Computed values

Compound, Symmetry, System, Theory, Remark, Result, experimental value
BiCu3S3, R-3, -0.8% biaxial strain in the (0001) plane, DFT-PBE, -, volume 19.0 Å³/atom, unstrained BiCu3S3 (P212121): volume = 19.26 Å³/atom (diffraction)
Fe₂CoPd, P4/mmm, -1.5% biaxial strain in the (001) plane, DFT-PBEsol, -, strain normal to the (001) plane 2.001 %, -
Al₂CS, P3m1, -2.4% biaxial strain in the (11-20) plane, DFT-PBEsol, doubtful, hole mass (harmonic mean over directions) 0.526 m_e, -
CrB₂ (chromium diboride), P6₃/mmc, at 8 GPa, PET-MAD-S 1.6 (machine-learned potential), -, volume 7.5 Å³/atom, CrB2 (P6/mmm) at ambient pressure: volume = 7.82 Å³/atom (diffraction)
ScInO3, R3c, -, PBEsol0, -, calculated band gap 5.10 eV, -
SnPbSi6, R3m, -, PET-OMAD-S (machine-learned potential), without LO-TO splitting, top optical phonon 446 cm-1, -
TiNbCN, R3m, +3.38% shear strain between [1-100] and [0001], DFT-PBE, -, density of states within about 0.2 eV of the Fermi level 0.355 states/eV per atom; energy relative to the unstrained cell 7.278 meV/atom; shear stress 6.555 GPa, -
TaMoN₂Br₂, P6̄m2, on the lattice of TaMoN2I2, DFT-PBE, -, net moment 0.00 μB/atom, -
SnSi3O8, C2/m, at 9 GPa, DFT-PBEsol, -, longest distance from Sn to its first shell of neighbours 2.010 Å; change in volume -3.165 %, -
B6N5P, Cm, -, GFN1-xTB (tight binding), -, bulk modulus 317 GPa, -
Sr₄Cd₄Pb₃Te₃, Cm, -, DFT-PBE, -, lattice constant a 17.41 Å; lattice constant b 4.511 Å; lattice constant c 14.22 Å; density 6.271 g/cm³; mean distance to the nearest neighbour 3.109 Å; β of the conventional cell 121.1 °, -
fcc copper, -, -, WC, -, "density of states within about 0.2 eV of the Fermi level 0.300 states/eV per atom; mean Fermi velocity 10.87 10⁵ m/s; Drude plasma energy (mean over directions) 9.043 eV; resistivity times mean free path, ρλ (mean over directions) 6.574 10⁻¹⁶ Ω m²", plasma energy = 8.8 eV (Drude fit to optical data)
2H-copper indium oxide, -, -, DFT-r2SCAN, -, energy relative to the P4mm structure -487.9 meV/atom, -
MoSeTe, R3m, -, r²SCAN+D3(BJ)-ATM, -, volume 23.1 Å³/atom, -
ordered Cd₀.₂Zn₀.₈S, R3m, -, SevenNet-0 (machine-learned potential), -, volume 21.4 Å³/atom, -
Au2In, P63/mmc, at 15 GPa, TPSS, -, density of states within about 0.2 eV of the Fermi level 0.206 states/eV per atom, -
Ti₂PdSi₃, C222, -, DFT-PBEsol, -, density of states within about 0.4 eV of the Fermi level 0.754 states/eV per atom, -
Co₂VO₃F₃, Pmn2₁, -, DFT-r2SCAN, -, net moment 0.67 μB/atom, -
MgCu2SnTe4, I-4, -1.5% uniaxial strain along [001], BLYP, -, calculated band gap 0.00 eV, -
CoPt, Pm3̄m, on the lattice of CoFe, RPBE, -, calculated band gap 0.00 eV, "unstrained CoPt (phase not stated): band gap = 0 eV (metallic, no gap)"
Ca₂ZnO₂Cl₂, I4/mmm, at 5 GPa, PET-OMAD-S (machine-learned potential), -, lowest optical phonon at the zone centre (negative if imaginary) 110.8 cm⁻¹, -
HfNb₂VC₄, R3m, -, DFT-PBEsol, -, volume 10.7 Å³/atom, -
Pt2PdNiGe4, Pm, -, WC, doubtful: it includes the strain energy of another functional's geometry, energy of formation -0.47 eV/atom, -
Cr₃GaN, Pm3̄m, on the lattice of Co3GaN, WC, -, calculated band gap 0.00 eV, -